DFT results

Compound & Space group & Case & Method & Remark & Result & experiment \\
\hline
GaAl2N3 & Imm2 & (010) surface, 14.1 Å film & BLYP & doubtful: it includes the strain energy of another functional's geometry & surface formation energy 2.08 J/m2 & - \\
nitratine (NaNO$_3$) & R-3c & zinc-on-sodium substitution (ZnNa), on 1 of 8 sublattice sites & GGA-PBE & - & ΔE$_{sub}$ 3.23 eV & - \\
α-Al$_2$O$_3$ & R-3c & silicon-on-aluminum substitution (SiAl), on 1 of 16 sublattice sites & HSE06@PBE & - & computed maximum gap around the Fermi energy 5.084 eV; computed energy separation between the highest filled and lowest empty states 1.526 eV; net spin magnetic moment per cell 1 μB; largest atomic spin magnetic moment 0.358 μB & undoped Al2O3 (α, R-3c): band gap = 8.8 eV (300 K) \\
CdCl$_2$ & R-3m & isolated sheet, layer number N = 1 & r2SCAN+rVV10 & - & electron affinity χ 3.69 eV & - \\
Li2GaInO4 & C2221 & - & SevenNet-l3i5 (machine-learned potential) & - & cell volume per atom 12.9 A^3/atom & - \\
AlNbTiC(11-20) surface & P-6m2 & film thickness 7.6 Å & GGA-PBEsol & - & workfunction 3.49 eV & - \\
Sr2CoH6 & Fm-3m & (111) surface, 8.6 Å film & GGA-PBEsol & - & density of states N(E) averaged over approximately E$_F$ ± 0.2 eV 0.259 states/eV per atom & - \\
BiBr$_3$ & - & isolated sheet & GGA-PBE & - & electron affinity χ 4.31 eV & - \\
Ge2SiN4 & P21/m & (010) surface, 7.6 Å film & GGA-PBE & - & ionization potential 5.86 eV & - \\
ordered Ta$_{0.5}$Nb$_{0.5}$Te$_4$ & P422 & - & GGA-PBEsol & - & E$_f$ -0.30 eV/atom & - \\
ordered Sn$_{0.5}$Ge$_{0.5}$O$_2$(001) surface & P-42$_1$m & film thickness 12.2 Å & PBE+D3(BJ) & - & ionization potential 5.77 eV & - \\
beta-Ag$_2$Te & P2$_1$/c & - & GGA-PBE & - & cell volume per atom 23.4 A^3/atom & volume = 22.58 Å³/atom (295 K, diffraction) \\
froodite (PdBi$_2$) & - & (001)-oriented surface, film thickness 16.8 Å & GGA-PBE & - & density of states N(E) averaged over approximately E$_F$ ± 0.2 eV 0.507 states/eV per atom & - \\
Al$_2$CoRh(110) surface & P4/mmm & film thickness 8.3 Å & GGA-PBE & - & mean nearest-neighbour distance 2.476 Å; film thickness measured between the outermost atomic centers 6.354 Å; smallest interatomic separation 2.400 Å & - \\
Al$_5$Cu$_4$Fe & P4/mmm & - & PET-OMat-S (machine-learned potential) & - & elastic constant C$_{44}$ 74.60 GPa; Poisson's ratio (Hill) 0.347; longitudinal wave velocity of the polycrystalline aggregate 5.687 km s⁻¹; transverse sound velocity v$_t$ of the polycrystalline aggregate 2.750 km s⁻¹; Θ$_D$ (elastic) 392.4 K & - \\
ordered Sn$_{0.2}$Ge$_{0.8}$Se$_{0.2}$Te$_{0.8}$ & R3m & - & PET-OMAD-S (machine-learned potential) & - & E$_f$ -0.17 eV/atom & - \\
GaK$_2$CsCl$_6$ & Fm-3m & - & PET-OMat-S (machine-learned potential) & - & cell volume per atom 35.2 A^3/atom & - \\
Pd$_3$Ir & P-3m1 & - & PET-OMat-S (machine-learned potential) & - & Hill shear modulus 61.25 GPa; modulus of elasticity (Hill average) 166.3 GPa; elastic constant C$_{11}$ 314.0 GPa; elastic constant C$_{12}$ 158.4 GPa; elastic constant C$_{13}$ 129.1 GPa; elastic constant C$_{33}$ 296.7 GPa & - \\
α-GdB$_3$O$_6$ & - & yttrium-on-gadolinium substitution (YGd), on 1 of 4 sublattice sites & MACE-MPA-0+D3(BJ) (machine-learned potential) & - & ΔE$_{sub}$ -0.10 eV & - \\
Ga$_6$PN$_5$ & P31m & - & revPBE+D3(BJ) & doubtful: it includes the strain energy of another functional's geometry & mixing energy relative to GaN and GaP in the P63mc structure 93.57 meV/atom & - \\
Bi$_4$Sb$_2$STe$_8$ & C2/m & - & r2SCAN+rVV10 & - & mean interlayer spacing ⟨d⟩ 10.36 Å & - \\
NiFeCl$_4$ & C2/m & isolated sheet, layer number N = 1 & rev-vdW-DF2 & - & largest atomic spin magnetic moment 3.544 μB & - \\
MgSiO$_3$ & - & (100)-cut slab, thickness: approx. 12 Å, indexing: ordered cell, substitution: Se for outermost O & HSEsol & - & computed band gap 1.80 eV & - \\
monoclinic wolframite NbScO$_4$(001) surface & - & film thickness 10.1 Å & GGA-PBE & - & electron affinity χ 3.66 eV & - \\